Calculated properties

r²SCAN run on LaAcAg2Se4 (space group No. 10) finished: E_form = -1.45 eV/atom
SevenNet-0 (machine-learned potential) run on IrAsTe (space group No. 31) finished: cell volume per atom = 21.2 A^3/atom
PBEsol+U run on Ni2La2GeSi (space group No. 187) finished: mean density of states in a window of roughly ±0.2 eV centred on EF = 1.000 states/eV per atom
PBEsol run on Ca2NBr (space group No. 160) finished: effective mass of electrons = 0.82 m_0
r²SCAN run on Sc4ZnCd3Sn4 (space group Imm2) (remark: doubtful: it relaxed to a cell whose proportions differ from the given one's by over 8%) finished: calculated band gap Eg = 0.00 eV
HSE06 run on chalcopyrite GaCuSe2, +1% isotropic strain within the (100) plane (remark: without LO-TO splitting) finished: maximum zone-center phonon frequency (no LO-TO splitting) = 245 cm⁻¹ [observed: unstrained GaCuSe2 (I-42d): highest zone-centre phonon = 257 cm⁻¹ (polarised infrared reflectivity)]
r²SCAN+D4 run on Bi2TeO6 (space group Ccce), on the lattice of Bi2SeO6 finished: lowest q = 0 optical phonon frequency ν_opt (minus sign if imaginary) = -64.22 cm⁻¹, direction-averaged optical dielectric constant = 5.508, orientationally averaged refractive index in the long-wavelength limit = 2.347
PBEsol run on CdPbSSe (space group No. 156) finished: lowest q = 0 optical phonon frequency ν_opt (minus sign if imaginary) = 40.59 cm⁻¹, direction-averaged optical dielectric constant = 9.569, isotropic average of the lattice thermal conductivity tensor at 300 K = 2.467 W m-1 K-1, κL (⊥ c, 300 K) = 2.723 W m-1 K-1, direction-averaged lattice contribution to the thermal conductivity at 300 K with every element isotopically pure = 2.484 W m-1 K-1, orientationally averaged refractive index in the long-wavelength limit = 3.093
PET-OMAD-S (machine-learned potential) run on NbTaAs2 (space group No. 7) finished: transverse elastic wave velocity in the polycrystal = 2.839 km/s, Debye temperature derived from elastic moduli = 365.6 K
r²SCAN run on Ga4AsPSb2 (space group I-4), +1% uniaxial strain along [100] finished: lowest q = 0 optical phonon frequency ν_opt (minus sign if imaginary) = 71.87 cm⁻¹
PBEsol run on PdKCsC2 (space group No. 156) finished: E_form = 0.07 eV/atom
r²SCAN+SOC run on La3C2 (space group No. 164) finished: mean density of states in a window of roughly ±0.2 eV centred on EF = 0.387 states/eV per atom
vdW-DF-cx run on PtPdBa2H8 (space group No. 12) finished: calculated smallest direct gap = 2.257 eV
r²SCAN+D3(BJ) run on GaInTe2 (space group No. 156), -1.2% isotropic strain within the (0001) plane finished: lattice parameter along the a axis = 4.138 Å, length of lattice vector c = 17.56 Å, mass per unit volume = 5.608 g/cm³, mean nearest-neighbor separation = 2.675 Å, minimum distance from Te to its nearest neighbors = 2.688 Å, distance from tellurium to the furthest atom in its first coordination sphere = 2.804 Å
PBEsol run on In2GaAl2N5 (space group I-4m2) finished: E_form = -0.64 eV/atom
PBEsol run on SrPbFeNbO6 (space group F-43m) (remark: not the ground state; doubtful: two programs disagree under PBEsol) finished: total magnetic moment per atom = 0.47 μB/atom